First-principles data

At the r2SCAN level, triclinic K₂Sb₂SSe₃ [P1] (at 2 gigapascals) shows a mean electron effective mass of 0.35 electron masses.

According to rVV10, monoclinic C₃H₉ISn [P2₁/m] has a calculated band gap of 3.45 eV.

When unstrained Ca2SnO4 (Pbam) is measured, the band gap is 5.05 eV. At the PBEsol level, orthorhombic Ca₂SnO₄ [Pbam] (biaxially strained by +3% in the (001) plane, cell otherwise fixed) shows a calculated smallest direct gap of 2.672 eV.

At the SevenNet-0 (machine-learned potential) level, tetragonal ZrTa₂C₃ [I4/mmm] (-2.4% uniaxial deformation along [100]) shows a volume of 11.7 Å³ per atom.

According to HSE06, trigonal Sr₂SH₂ [P3̄m1] has an onset of strong absorption (10 per μm) of 4.290 eV, a reflectance at 589 nm of 10.93 %, a refractive index at 589 nm of 1.988, an extinction coefficient at 589 nm of 0.000, a refractive index at 193 nm of 2.412 and an extinction coefficient at 193 nm of 0.905.

At the r2SCAN level, triclinic CdAuF₅ [P1̄] shows a calculated band gap of 2.51 eV.

According to mBJ, tetragonal Be₂Cd₃SSe₄ [I4̄m2] ((001) plane strained biaxially by +1.5%) has a mean electron effective mass of 0.22 electron masses.

At the PET-MAD-S 1.6 (machine-learned potential) level, tetragonal TiMoRu₂ [P4/mmm] shows a lowest optical phonon at the zone centre (negative if imaginary) of 113.8 cm⁻¹.

At the PBEsol level, rhombohedral In₅NAs₃Sb [R3m] shows a lattice constant a of 4.198 Å, a lattice constant c of 52.38 Å, a density of 5.824 g/cm³ and a mean distance to the nearest neighbour of 2.510 Å.

At the SevenNet-l3i5 (machine-learned potential) level, tetragonal Cu₄S [P4̄2₁c] (remark: doubtful) shows a formation energy of 0.10 eV per atom.

According to SCAN, tetragonal Cs₂Rb₂Mg₄Sb₃As [I4mm] has a mean electron effective mass of 0.32 electron masses.

According to r2SCAN, orthorhombic USi₂ [Cmmm] has a density of states within about 0.2 eV of the Fermi level of 0.802 states/eV per atom.

According to r2SCAN, AgInS2 [P3m1] (on the lattice of AgInSe2) (remark: without LO-TO splitting) has a highest zone-center phonon frequency of 298 cm⁻¹.

At the WC level, tetragonal MnRh₂In [P4/mmm] (biaxially strained by +2% in the (001) plane, cell otherwise fixed) shows a net magnetic moment of 1.10 μB per atom.

According to HSE06, monoclinic Cu₂HgZrS₂Te₂ [C2] (uniaxially strained by -2.25% along [001], zero transverse strain) has a calculated band gap of 1.03 eV.

According to HSE06, tetragonal ZrCdMg₂ [P4/mmm] (remark: doubtful: differences from other cells or methods may come from unequal k-meshes, smearings or other settings) has a bulk modulus of 66 GPa.

According to r2SCAN+SOC, C6Br2N4S2 [P21/c] (at 6 GPa) has a hole mass (harmonic mean over directions) of 2.028 m_e.

According to MACE-MPA-0+D3(BJ) (machine-learned potential), tetragonal Ba₂Y₂Ge₂O [I4/mmm] has a lowest optical phonon at the zone centre (negative if imaginary) of 67.49 cm⁻¹.

At the PET-MAD-S 1.6 (machine-learned potential) level, Hf7AlN2 [Fm-3m] shows a formation energy of -0.88 eV per atom.

According to HSE06, NaLiInSbS4 [P2/m] has a density of 3.970 g/cm³, a mean distance to the nearest neighbour of 2.690 Å, a lattice constant a of 6.669 Å, a lattice constant b of 3.840 Å, a lattice constant c of 6.822 Å and a β of the conventional cell of 109.1 °.

At the r2SCAN level, monoclinic Ga₂AlN₃ [Cm] (Cm chemical order, 50% hetero-pairs) shows a density of 5.207 g/cm³, a mean distance to the nearest neighbour of 1.912 Å, a lattice constant a of 11.63 Å, a lattice constant b of 3.160 Å, a lattice constant c of 7.496 Å and a β of the conventional cell of 105.1 °.

Experimentally, AgSbS2 (C2/c) has a volume of 23.17 Å³/atom (diffraction). At the PBEsol level, α-AgSbS₂ [C2/c] (C2/c starting geometry) shows a volume of 22.2 Å³ per atom.

According to r2SCAN, orthorhombic BaPdRhGe₂ [F222] has a lattice constant a of 6.298 Å, a lattice constant b of 11.93 Å, a lattice constant c of 17.57 Å, a density of 7.423 g/cm³, a mean distance to the nearest neighbour of 2.643 Å and a shortest distance from Pd to its first shell of neighbours of 2.478 Å.

In the lab, unstrained Cs2O (R-3m) shows a volume of 33.10 Å³/atom (diffraction). According to r2SCAN+D3(BJ), anti-CdCl2-type Cs₂O ((0001) plane strained biaxially by +3%) (remark: doubtful: it relaxed to a cell whose proportions differ from the given one's by over 8%) has a volume of 33.6 Å³ per atom.